{"compound": "ordered Cs0.125K1.875BiCl5", "space_group": "P1, No. 1", "method": "HSEsol", "magnetization M [μB/atom]": 0.00}
{"compound": "Dy2Au3Ga5(111) surface", "space_group": "Cmc2_1, No. 36", "method": "r2SCAN meta-GGA", "surface energy [J/m^2]": 1.23}
{"compound": "Sr3Ga2O6", "space_group": "I4/mmm, No. 139", "method": "HSE06 hybrid DFT", "magnetization M [μB/atom]": 0.00}
{"compound": "Sn13O10F6", "space_group": "C2/c, No. 15", "method": "r2SCAN meta-GGA", "mass density [g/cm³]": 4.93, "energy relative to competing phases [meV atom⁻¹]": 76, "E_coh [eV atom⁻¹]": 4.26}
{"compound": "Rb4SBr2", "space_group": "I41/amd", "method": "r²SCAN+rVV10", "formation energy per atom [eV atom⁻¹]": -1.61}
{"compound": "HoIn7Sb24S48", "space_group": "Cm, No. 8", "method": "HSE06+D3", "volume per atom [Å³/atom]": 24.5}
{"compound": "Al2SeS2", "space_group": "I4_1md, No. 109", "method": "r²SCAN+rVV10", "magnetization M [μB/atom]": 0.00}
{"compound": "SnIr2O6", "space_group": "C2/m", "method": "r²SCAN+rVV10", "volume per atom [Å³/atom]": 10.9}
{"compound": "CaCo3Si2", "space_group": "Imma, No. 74", "method": "r²SCAN, from the Fermi surface", "average plasma frequency [eV]": 2.29}
{"compound": "AgInTe2", "space_group": "I-42d", "method": "HSE06+D3", "calculated energy gap [eV]": 1.12, "experimental value": "band gap = 0.95 eV (chalcopyrite)"}
{"compound": "AgHg2AlS4", "space_group": "I-42m", "system": "interstitial H", "method": "r²SCAN, against HSE06's band edges", "ΔE_form(H_i, q = +1) at the VBM [eV]": -0.11}
{"compound": "Rb2(SeH)I", "space_group": "P2_1/m, No. 11", "method": "evGW0 from r²SCAN", "minimum direct band gap (evGW0) [eV]": 5.90}
{"compound": "Fe3Al2Ge", "space_group": "C2/m, No. 12", "method": "r²SCAN+rVV10", "formation energy per atom [eV atom⁻¹]": -0.08}
{"compound": "Sc3TiN4", "space_group": "Cmmm", "method": "r2SCAN meta-GGA", "mass density [g/cm³]": 4.60, "energy relative to competing phases [meV atom⁻¹]": 3, "E_coh [eV atom⁻¹]": 6.60, "total density of states (TDOS) at E_F [per eV per atom]": 0.17}
{"compound": "Zr2N2Se", "space_group": "P6_3/mmc, No. 194", "method": "DD-r²SCANH with spin-orbit coupling", "calculated energy gap [eV]": 1.21}
{"compound": "sillimanite (Al2SiO5)", "space_group": "Pnma", "method": "DD-r²SCANH", "smallest vertical gap relative to the band gap E_g, both from DD-r2SCANH [eV]": 0.17}
{"compound": "Cu2MgSnS4", "space_group": "I-42m, No. 121", "method": "HSE06 hybrid DFT", "calculated smallest direct gap [eV]": 1.51, "experimental value": "band gap = 1.6 eV"}
{"compound": "RbDyCdSe3", "space_group": "Cmcm, No. 63", "method": "a fit to the RPA's screening (on r²SCAN's bands)", "screening parameter μ [Å⁻¹]": 1.20}
{"compound": "AlGe", "space_group": "P-1", "method": "r2SCAN meta-GGA", "formation energy per atom [eV atom⁻¹]": 0.05}
{"compound": "ordered Ba0.5Ca0.5O", "space_group": "Pnma, No. 62", "method": "HSE06 hybrid DFT", "calculated smallest direct gap [eV]": 4.27}
{"compound": "Sr2MgWO6", "space_group": "I4/m, No. 87", "method": "G0W0@r²SCAN", "calculated G₀W₀ quasiparticle band gap [eV]": 5.08, "experimental value": "optical gap = 3.6 eV (at room temperature, from the onset of optical absorption)"}
{"compound": "ErSbO4", "space_group": "P-1, No. 2", "method": "HSE06 hybrid DFT", "remark": "4f levels left out", "calculated smallest direct gap [eV]": 4.38}
{"compound": "Sc5S6(10-1) surface", "space_group": "C2/m, No. 12", "method": "r2SCAN meta-GGA", "surface energy [J/m^2]": 0.62}
{"compound": "LuAlO3", "space_group": "Pnma, No. 62", "method": "a learned potential, on slabs that it relaxed and DFT didn't", "weighted surface energy ⟨γ⟩ from the Wulff construction (slabs optimised with an ML potential, not with DFT) [J/m^2]": 1.93, "percentage area of the dominant form in the equilibrium habit, from slabs optimised with a machine-learned interatomic potential and not DFT [%]": 52, "Wulff shape flatness (MLIP-relaxed slabs, no DFT relaxation)": 1.04, "Wulff shape elongation (MLIP-relaxed slabs, no DFT relaxation)": 1.04, "sphericity Ψ of the Wulff construction from slabs optimized with a machine-learned interatomic potential and not with DFT": 0.938}